r²SCAN gives Mg2Fe2Ge2N in C2/m a theoretical band gap E_g of 0.00 eV. r²SCAN gives GaNi2Sc in P63/mmc, No. 194 a magnetic moment per atom of 0.00 μB/atom. r²SCAN+U gives a neutral nickel vacancy defect (Va_Ni) in kagome-staircase V2Ni3O8 (μ_Ni at the Ni-rich limit) a defect formation enthalpy ΔH_f of 5.01 eV. r²SCAN with independent particles and HSE06's gap, at long wavelengths gives Zn2BaP2 in Pnma, No. 62 (gap: HSE06, wavelength: 589, thickness: 500) an independent-particle refractive index in the long-wavelength limit of 3.24 and a static birefringence Δn (IPA) of 0.124. r²SCAN gives Al2La in P6/mmm, No. 191 (remark: another defect is cheaper) a lowest E_f (antisite pair) of 3.48 eV. r²SCANh gives OsTi7Zn8N16 in P1, No. 1 a volume of 11.9 Å^3/atom. r²SCAN+rVV10 gives AgY4Se3 in Cmmm, No. 65 a volume of 24.3 Å^3/atom. r²SCAN gives the AlZr4N2(10-13) surface in P63/mmc, No. 194 a surface energy per unit area of 1.81 J m-2. r²SCAN+rVV10 gives Cd4MnTeSe4 in I-4 a volumetric mass density of 5.47 g/cm³, a formation energy ΔE_cp relative to the most competing phases of 16 meV per atom and a cohesive energy of the solid of 2.91 eV per atom. r²SCAN gives ScMoN2 in P63/mmc a formation energy from the elements of -1.24 eV per atom. r²SCAN gives HfIn2O5 in Pnma, No. 62 a magnetic moment per atom of 0.00 μB/atom. r²SCAN predicts that TiFe2Co5 in Pbam has a volumetric mass density of 8.05 g/cm³, a formation energy ΔE_cp relative to the most competing phases of 80 meV per atom, a cohesive energy of the solid of 4.84 eV per atom and a DOS at E_F of 0.51 per eV per atom. r²SCAN predicts that RhNi4Nb in F-43m, No. 216 has a maximum on-site magnetic moment of 0.46 μ_B, a spontaneous magnetization of 0.29 T, a Fermi-level spin polarization magnitude of 22 % and an energy by which FM order is favored over the best competing order of 12 meV per magnetic atom. r²SCAN+rVV10 gives rock salt LaSb in Fm-3m, No. 225 a volume of 34.8 Å^3/atom. In experiments on it, the volume is 34.17 Å³/atom (diffraction). r²SCAN+rVV10 gives Cu8Ge in I4/mmm, No. 139 an elongation ratio of the Wulff shape of 1.03, a flatness of the Wulff construction of 1, a Wulff area fraction of the main facet family of 51 %, a mean specific surface energy of the Wulff polyhedron of 1.73 J m-2, a formation energy of a 5 nm nanoparticle of 0.164 eV per atom and a sphericity of the Wulff shape of 0.95. r²SCAN gives the Al7Ti3(510) surface in C2/m, No. 12 (remark: on (510), next to Al and Ti) a H2 dissociated-state energy with the fragments next to each other (r2SCAN meta-GGA) of -1.33 eV.